First-principles data

## monoclinic V5Pt (#12)
r2SCAN results
formation energy per atom: -0.33 eV per atom

## Pb4SSe3 (Cmmm)
TM results
formation energy per atom: -0.57 eV per atom

## NiAs-type niobium monosulfide
r2SCAN+rVV10 results
atomic volume: 15.5 Å³ per atom
experimental value: volume 15.42 Å³/atom (diffraction)

## hexagonal nitrogen (#194)
TASK results
remark: doubtful
m_h* (harmonic average over directions): 3.559 m₀

## RbKZnSe (F-43m)
DD-r2SCANH results
theoretical smallest direct gap: 2.874 eV

## trigonal Ga4P2AsSb (#156), (0001)-plane biaxial strain: +3%
r2SCAN results
cell parameter a: 4.119 Å
lattice parameter c: 13.09 Å
density ρ: 4.640 g/cc
average nearest-neighbor distance: 2.438 Å
shortest P–X distance (X in the first shell): 2.364 Å
longest P–X distance (X = first-shell neighbor): 2.481 Å

## trigonal GeSb4S7 (#164), (0001)-plane biaxial strain: +0.75%
rev-vdW-DF2 results
theoretical smallest direct gap: 0.286 eV

## trigonal CdHgZn4Te6 (#156)
r2SCAN results
m_h* (harmonic average over directions): 0.264 m₀

## cubic calcium hexafluorotitanate (#225)
SevenNet-0 (machine-learned potential) results
atomic volume: 18.1 Å³ per atom
experimental value: CaTiF6 (R-3m): volume 16.99 Å³/atom (diffraction)

## trigonal Cd2Hg2Se3Te (#156)
PBE0 results
theoretical smallest direct gap: 0.801 eV

## orthorhombic BaCuSO (#47), +1.5% axial strain along [001] at fixed cross-section
HSE03+SOC results
mean density of states in a window of roughly ±0.2 eV centred on E_F: 0.263 states/eV per atom
average band velocity magnitude at E_F: 5.908 10⁵ m/s
energy difference ΔE with respect to the unstrained lattice: 1.307 meV per atom
axial stress under uniaxial loading (tensile positive): 1.365 GPa

## rhombohedral Mn2Ti3GaS8 (#166), in the unit cell of Mn2Cr3GaS8
PBEsol results
mean density of states in a window of roughly ±0.4 eV centred on E_F: 0.561 states/eV per atom
spin polarisation in the vicinity of the Fermi level: -34.26 %
Voigt–Reuss–Hill shear modulus: 27.86 GPa
E_Hill: 75.80 GPa
C11: 127.2 GPa
C12: 65.56 GPa

## trigonal IrAgCu2Ga4 (#156), in the unit cell of IrAgCu2Al4
mBEEF results
theoretical band gap E_g: 0.00 eV

## In2Ga3As2Bi3 (Imm2), +1.5% biaxial strain in the (001) plane, other dimensions held
LDA results
mean density of states in a window of roughly ±0.2 eV centred on E_F: 0.114 states/eV per atom

## hexagonal TiZnGa (#194)
r2SCAN+D3(BJ)-ATM results
mean density of states in a window of roughly ±0.2 eV centred on E_F: 0.434 states/eV per atom

## tetragonal HfHgGa2 (#123)
r2SCAN results
softest optical mode frequency at q = 0 (negative if unstable): 69.66 cm^-1